First-principles data

La3Se4 (space group I-43d) by r²SCAN → λ 1.56, proportion of the total e-ph coupling strength λ carried by the three lowest-lying branches 14 %, superconducting transition temperature 13 K, superconducting critical temperature T_c (anisotropic calculation) 13 K, McMillan superconducting critical temperature 12 K, T_c^AD 13 K; vs measured: electron–phonon coupling constant = 0.87 (by McMillan's formula, Tc and heat capacity), superconducting temperature = 8.6 K (Th3P4 type, stoichiometric composition)
ordered Hf0.25Ti0.75N (space group Pm-3m) by r²SCAN → λ 0.87, proportion of the total e-ph coupling strength λ carried by the three lowest-lying branches 25 %, superconducting transition temperature 14 K, superconducting critical temperature T_c (anisotropic calculation) 14 K, McMillan superconducting critical temperature 15 K, T_c^AD 15 K
Ti2Ag (space group I4/mmm) by r²SCAN → λ 0.30, proportion of the total e-ph coupling strength λ carried by the three lowest-lying branches 43 %, superconducting transition temperature 0.00 K, superconducting critical temperature T_c (anisotropic calculation) 0.00 K, electronic heat capacity coefficient renormalised by electron-phonon coupling 4.8 mJ/(K² mol of formula units), DOS at E_F summed over both spin channels 0.52 per eV per atom
YB2C2 (space group P4/mbm) by r²SCAN → λ 0.50, proportion of the total e-ph coupling strength λ carried by the three lowest-lying branches 11 %, superconducting transition temperature 2.7 K, superconducting critical temperature T_c (anisotropic calculation) 2.8 K, McMillan superconducting critical temperature 3.2 K, T_c^AD 3.3 K; vs measured: electron–phonon coupling constant = 0.4 (polycrystal, by McMillan's formula, McMillan formula with Tc = 1.0 K), superconducting temperature = 1 K (by heat capacity, on a textured polycrystal)
Sc3RuPt2Ga3 (space group P-62m) by r²SCAN → λ 0.49, proportion of the total e-ph coupling strength λ carried by the three lowest-lying branches 24 %, superconducting transition temperature 0.94 K, superconducting critical temperature T_c (anisotropic calculation) 1.2 K, McMillan superconducting critical temperature 1.1 K, T_c^AD 1.1 K
Sc2BC2 (space group I4/mmm) by r²SCAN → λ 0.31, proportion of the total e-ph coupling strength λ carried by the three lowest-lying branches 21 %, superconducting transition temperature 0.00 K, superconducting critical temperature T_c (anisotropic calculation) 0.00 K, electronic heat capacity coefficient renormalised by electron-phonon coupling 5.2 mJ/(K² mol of formula units), DOS at E_F summed over both spin channels 0.34 per eV per atom
MgTa3Ru4 (space group I4/mmm) by r²SCAN → λ 0.44, proportion of the total e-ph coupling strength λ carried by the three lowest-lying branches 20 %, superconducting transition temperature 0.62 K, superconducting critical temperature T_c (anisotropic calculation) 1.5 K, McMillan superconducting critical temperature 0.70 K, T_c^AD 0.71 K
TbSnGe (space group Cmcm) by r²SCAN → λ 0.48, proportion of the total e-ph coupling strength λ carried by the three lowest-lying branches 26 %, superconducting transition temperature neglecting 4f magnetic moments 0.74 K, T_c (anisotropic gap, no 4f moments) 0.80 K, superconducting transition temperature from the McMillan equation without 4f moments 0.85 K, superconducting T_c^AD with 4f magnetism ignored 0.86 K
YMg2Pd5 (space group I4/mmm) by r²SCAN → λ 0.15, proportion of the total e-ph coupling strength λ carried by the three lowest-lying branches 27 %, superconducting transition temperature 0.00 K, superconducting critical temperature T_c (anisotropic calculation) 0.00 K, electronic heat capacity coefficient renormalised by electron-phonon coupling 6.1 mJ/(K² mol of formula units), DOS at E_F summed over both spin channels 0.28 per eV per atom
Nd3Ga (space group Pm-3m) by r²SCAN → λ 1.97, proportion of the total e-ph coupling strength λ carried by the three lowest-lying branches 43 %, superconducting transition temperature neglecting 4f magnetic moments 12 K, T_c (anisotropic gap, no 4f moments) 12 K, superconducting transition temperature from the McMillan equation without 4f moments 10 K, superconducting T_c^AD with 4f magnetism ignored 12 K
Co3SnGe2 (space group P6/mmm) by r²SCAN → λ 0.25, proportion of the total e-ph coupling strength λ carried by the three lowest-lying branches 29 %, superconducting transition temperature 0.00 K, superconducting critical temperature T_c (anisotropic calculation) 0.00 K, electronic heat capacity coefficient renormalised by electron-phonon coupling 5.7 mJ/(K² mol of formula units), DOS at E_F summed over both spin channels 0.32 per eV per atom
Ir2HfAl (space group I4/mmm) by r²SCAN → λ 0.24, proportion of the total e-ph coupling strength λ carried by the three lowest-lying branches 69 %, superconducting transition temperature 0.00 K, superconducting critical temperature T_c (anisotropic calculation) 0.00 K, electronic heat capacity coefficient renormalised by electron-phonon coupling 2.1 mJ/(K² mol of formula units), DOS at E_F summed over both spin channels 0.18 per eV per atom
Ca2IrPdZn (space group Imm2) by PBEsol + SOC → λ 0.22, proportion of the total e-ph coupling strength λ carried by the three lowest-lying branches 38 %, superconducting transition temperature 0.00 K, superconducting critical temperature T_c (anisotropic calculation) 0.00 K, electronic heat capacity coefficient renormalised by electron-phonon coupling 5.6 mJ/(K² mol of formula units), DOS at E_F summed over both spin channels 0.39 per eV per atom
SrPd4P2 (space group P42/mnm) by r²SCAN → λ 0.45, proportion of the total e-ph coupling strength λ carried by the three lowest-lying branches 25 %, superconducting transition temperature 0.47 K, superconducting critical temperature T_c (anisotropic calculation) 0.60 K, McMillan superconducting critical temperature 0.58 K, T_c^AD 0.59 K
Ti3SnC2 MAX phase (space group P63/mmc) by r²SCAN → λ 0.25, proportion of the total e-ph coupling strength λ carried by the three lowest-lying branches 9 %, superconducting transition temperature 0.00 K, superconducting critical temperature T_c (anisotropic calculation) 0.00 K, electronic heat capacity coefficient renormalised by electron-phonon coupling 6.3 mJ/(K² mol of formula units), DOS at E_F summed over both spin channels 0.36 per eV per atom
YCoSi2 (space group Cmcm) by r²SCAN → λ 0.48, proportion of the total e-ph coupling strength λ carried by the three lowest-lying branches 34 %, superconducting transition temperature 1.1 K, superconducting critical temperature T_c (anisotropic calculation) 1.2 K, McMillan superconducting critical temperature 1.3 K, T_c^AD 1.3 K